Calculated properties

[EAM (force field)] Co2NiAl [Pmmm] (remark: doubtful: it relaxed to a cell whose proportions differ from the given one's by over 8%): V/N = 12.3 Å3/atom
[optB88-vdW] NbW3Se6Te2 [Pm, no. 6], uniaxially strained by +1.6% along [010]: V/N = 23.5 Å3/atom
[PBE] ScBiAl2O6 [R3, no. 146], uniaxially strained by +1.6% along [1-100]: V/N = 10.8 Å3/atom
[rSCAN] w-BN [P63mc]: V/N = 5.9 Å3/atom; vs experiment: BN (F-43m): volume 5.91 Å³/atom (diffraction)